Calculations on tetragonal La₂Rh₄FeP₃ (No. 115) with PET-OMat-S (machine-learned potential) yield a bulk modulus B0 of 147 GPa.
With HISS, we obtain for A15 V₃Ge (+3.6% shear strain between [110] and [001]) a calculated bandgap energy of 0.00 eV. Experimentally, unstrained V3Ge (Pm-3n) has a band gap of 0 eV (a metal, no gap).
Calculations on L12 Fe3Ga (Pm-3m) (+1% uniaxial strain along [110]) with DFT-LDA yield a net spin moment of 1.69 μB per atom.
With HSE, we obtain for tetragonal Na₂HgGeS₄ (No. 121) a calculated minimum direct band gap of 2.573 eV.
With HSE03, we obtain for AuNa2AsS4 (Pmn21) (on the lattice of AgNa2AsS4) a calculated bandgap energy of 1.77 eV.
Calculations on monoclinic PdV₂AsTe (No. 11) with r²SCAN yield a ρ_calc of 7.471 g/cm^3, a mean nearest-neighbour distance of 2.518 Å, a length of lattice vector a of 6.323 Å, a b lattice parameter of 3.781 Å, a c lattice constant of 7.643 Å and a β (conventional cell) of 91.94 deg.
Calculations on tetragonal Pd₅Cu (No. 123) with r²SCAN yield a bulk modulus B0 of 183 GPa.
With HSE, we obtain for rhombohedral CrF₆ (No. 148) (at 2 GPa) a calculated minimum direct band gap of 3.167 eV.